First-principles data

When CuPt-ordered In0.5Ga0.5As [R3m] is calculated with PET-OMAD-S (machine-learned potential), the S-wave velocity of the polycrystalline material is 2.306 km s⁻¹ and the Debye temperature derived from elastic moduli is 259.9 K. When ordered In0.5Ga0.5S0.5Te0.5 [Pm] is calculated with PBE+D4 (remark: doubtful: it includes the strain energy of another functional's geometry), the enthalpy of formation is -0.35 eV per atom. We ran DFT (LDA) on ordered ZnS0.5Se0.5 [Cm] (remark: doubtful: it includes the strain energy of another functional's geometry) and found that its enthalpy of formation is -0.75 eV per atom. When Heusler Ru2TiSn [Fm-3m] is calculated with DFT-r2SCAN, the V/N is 15.3 Å³/atom. We ran PET-OMat-S (machine-learned potential) on a sheet of ZnSnO2 and found that its average two-dimensional elastic modulus E2D is 38.97 N/m. When ordered Zr0.5Ti0.5O2 [P-4m2] is calculated with DFT-PBEsol, the a is 3.479 angstrom, the cell parameter along the c axis is 5.151 angstrom, the density is 5.409 g/cm^3 and the average nearest-neighbor distance is 1.982 angstrom. Experimentally, Zr0.5Ti0.5O2 (orthorhombic, Pbcn) has a density of 5.15 g/cm³ (theoretical density from unit cell). When GaAlBN3 [P3m1] is calculated with DFT-r2SCAN, the K0 is 232 GPa. We ran DFT-PBE on GaAl3O6 [Cm] and found that its mh* (harmonic average over directions) is 0.742 m₀. We ran DFT-PBEsol on Fe2PtNi9 [P4/mmm] and found that its net spin moment is 0.94 Bohr magnetons per atom. We ran DFT-HSE06 on hexagonal gadolinium(III) oxide [P-3m1] ((0001) plane strained biaxially by +2%) and found that its theoretical Eg is 5.17 eV. As measured, unstrained Gd2O3 (Ia-3) has a band gap of 5.6 eV. When La4PdNiO8 [C2/m] (under 3 GPa pressure) is calculated with DFT-PBE (remark: not the ground state), the a is 13.33 angstrom, the unit cell dimension b is 3.905 angstrom, the cell parameter along the c axis is 7.949 angstrom, the density is 6.968 g/cm^3, the average nearest-neighbor distance is 2.126 angstrom and the shortest bond length from Ni to its first coordination sphere is 1.948 angstrom. When GdCuW2O8 [P-1] is calculated with PBE+U, the a is 7.156 angstrom, the unit cell dimension b is 7.387 angstrom and the cell parameter along the c axis is 7.484 angstrom. Experimentally, it has a = 7.15 Å (structure determination, on the paper's own axes). When SrCdO2 [R-3m] is calculated with DFT (LDA), the conduction-band effective mass is 0.27 m₀. When LiInCl4 [R-3m] is calculated with DFT-PBE (remark: without LO-TO splitting), the ω_max(Γ) is 316 cm^-1. When stannite Cu2ZnGeSe4 [I-42m] is calculated with PET-MAD-S 1.6 (machine-learned potential), the V/N is 21.8 Å³/atom. Experiment gives Cu2ZnGeSe4 (I-42m) a volume of 21.73 Å³/atom (diffraction). We ran PET-OMat-S (machine-learned potential) on ZnTiCO [R3m] (+0.5% biaxial strain in the (10-10) plane) (remark: without LO-TO splitting) and found that its ω_max(Γ) is 737 cm^-1.